First-principles data

When MgZn2Al2Si3N8 (Pm, no. 6) is calculated with LDA, the mean atomic volume is 10 A^3/atom.

When AlInO3 (P63/mmc, no. 194) is calculated with rev-vdW-DF2, the calculated lowest direct bandgap is 2.660 eV.

We ran r2SCAN on a (010)-oriented aluminum niobate surface (Pbcn, no. 60) (5.6 Å thick film) and found that its electron affinity is 3.4 eV.

We ran SevenNet-0 (machine-learned potential) on TiIrO4 (Cmmm) and found that its bulk elastic modulus is 221 GPa.

We ran r2SCAN on HfZr2N3 (I4/mmm, no. 139) and found that its average DOS within approximately ±0.4 eV of the Fermi level is 0.285 states/eV per atom.

When bismuth oxyselenide (I4/mmm, no. 139) is calculated with PBE0@PBE, the calculated largest energy gap near the Fermi level is 1.844 eV and the calculated HOMO-LUMO gap is 1.844 eV.

When Sr5Al9 (R-3m, no. 166) is calculated with PET-MAD-S 1.6 (machine-learned potential), the mean atomic volume is 25 A^3/atom. When it is measured, the volume is 25.47 Å³/atom (diffraction).

We ran LDA on a neutral magnesium monovacancy (VMg) in magnesium cyanamide (R-3m, no. 166) (cell size N_atoms = 32) (remark: doubtful: the moment doesn't fit the electron count, so bands are partly filled on this k-mesh) and found that its total spin moment per cell is 1.462 μB and its highest spin moment of any atom is 0.137 μB.

We ran PBEsol on a (100)-oriented HgIn2 surface (I4/mmm, no. 139) (8.6 Å thick film) and found that its calculated electronic band gap is 0.0 eV.

When Hf2NbZr3Zn6 (Cmm2, no. 35) is calculated with PBE, the mean nearest-neighbour (NN) distance of niobium for a coordination number of 12 is 3.022 angstrom.

When a neutral niobium monovacancy (VNb) (site 1 of 2) in K3TaNb2O9 (P4mm, no. 99) (cell size N_atoms = 30) is calculated with PBE (remark: doubtful), the total spin moment per cell is 2.941 μB.

When a neutral Te vacancy (site 4 of 6) in Mo4SSeTe6 (Pm) (24-atom cell, from the pure elements) is calculated with LDA (remark: doubtful: it includes the strain energy of another functional's geometry), the energy of formation is 2.9 eV.

When a (001)-oriented B1 yttrium bismuthide surface (9.5 Å thick film) is calculated with PBE, the specific surface energy is 0.5 J m-2.

We ran LDA on a (110)-oriented rock-salt magnesium oxide surface (4.5 Å thick film) and found that its specific surface energy is 2.8 J m-2. When MgO (Fm-3m) is measured, the mean surface energy is 1.2 J/m² (298 K).

We ran WC on Ba2CoMnO5 (P4/mmm, no. 123) and found that its highest spin moment of any atom is 3.152 μB.

We ran r2SCAN on a zinc-on-indium substitution (ZnIn) in a sheet of ordered In0.25Ga0.75Se (1 of 4 replaced) and found that its lattice parameter a is 3.831 angstrom, its b is 6.653 angstrom, its out-of-plane distance between the outermost atoms is 5.079 angstrom, its average bond length at the dopant site (4 nearest neighbors) is 2.452 angstrom and its relative change in area per atom is 0.091 %.

We ran PBEsol on a (010)-oriented ordered Ge0.5Si0.5O2 surface (Pc, no. 7) (15.3 Å thick film) and found that its electron affinity is 5.1 eV.

When the (110) surface of RhAl3 (P4/mmm) (8.0 Å film) is calculated with r2SCAN (remark: doubtful: it includes the strain energy of another functional's geometry), the specific surface energy is 1.6 J m-2.

We ran PET-MAD-S 1.6 (machine-learned potential) on a zinc-on-aluminum substitution (ZnAl) (next to 4 P) in In2Al2P3As (Pmm2, no. 25) (1 of 8 replaced) and found that its ΔE_sub is 0.9 eV.

We ran PBEsol on Sr3Zn6SbAs5 (P31m, no. 157) (remark: doubtful: the gap is so narrow that the bands may be crossed or inverted) and found that its calculated electronic band gap is 0.1 eV.

When Hf substituting for Nb in TaNbAsP (Imm2) (1 in 9) is calculated with PBEsol, the lattice parameter a is 3.357 angstrom, the b is 3.401 angstrom, the c-axis length is 11.48 angstrom, the average bond length at the dopant site (6 nearest neighbors) is 2.596 angstrom and the change in average atomic volume is 0.640 %.

When a (110)-oriented HfTi2N2O surface (I4mm, no. 107) (6.5 Å thick film) is calculated with revPBE, the calculated electronic band gap is 0.0 eV.

When a (11-20)-oriented CdHgSSe surface (R3m, no. 160) (4.2 Å thick film) is calculated with r2SCAN, the IP is 5.9 eV.

We ran HSE06 on a (110)-oriented zinc-blende ZnTe surface (4.3 Å thick film) and found that its calculated electronic band gap is 3.2 eV. As measured, bulk ZnTe (F-43m) has a band gap of 2.3 eV (300 K).

We ran PBEsol on an ultrathin sheet of Sc2Ge2S5 and found that its calculated largest energy gap near the Fermi level is 0.846 eV and its calculated HOMO-LUMO gap is 0.846 eV.

When a bismuth-on-cadmium substitution (BiCd) in CdHg2ZnTe4 (I-4, no. 82) (1 of 4 replaced) is calculated with PBE (remark: doubtful: it includes the strain energy of another functional's geometry), the ΔE_sub is 1.6 eV.

We ran PET-OMat-S (machine-learned potential) on L12 Pd3Pt and found that its polycrystalline shear modulus in the Voigt-Reuss-Hill approximation is 44.74 GPa, its VRH Young's modulus is 124.0 GPa, its mixing enthalpy (reference states: Pd and Pt, both in space group Fm-3m) is -35.18 meV atom⁻¹, its Poisson's ratio from the Hill-averaged bulk and shear moduli is 0.386, its polycrystalline longitudinal sound velocity is 4.158 km s⁻¹ and its S-wave velocity of the polycrystalline material is 1.792 km s⁻¹.

We ran PBEsol on a neutral hydrogen interstitial defect (H_i) in diamond-cubic germanium (Fd-3m, no. 227) (cell size N_atoms = 32) and found that its average DOS within approximately ±0.4 eV of the Fermi level is 0.131 states/eV per atom.

When WRh3 (P63/mmc) is calculated with PBEsol (remark: doubtful: it includes the strain energy of another functional's geometry), the ΔHf is -0.3 eV atom⁻¹.

We ran PET-OMat-S (machine-learned potential) on a (110)-oriented LiNi2Sn surface (Fm-3m, no. 225) (4.2 Å thick film) and found that its specific surface energy is 0.9 J m-2.

When an ultrathin sheet of Sn3S2Se3Te (Cm, no. 8) (1 layer thick) is calculated with PBE+D3(BJ), the energy of cleavage is 0.3 J m-2.

We ran Vashishta (force field) on a (001) slab of low cristobalite (silica) (8.8 Å thick film) and found that its specific surface energy is 0.3 J m-2. In the lab, SiO2 (amorphous) shows a mean surface energy of 0.259 J/m² (296 K, surface enthalpy, dried precipitated silica gel, heat of solution calorimetry).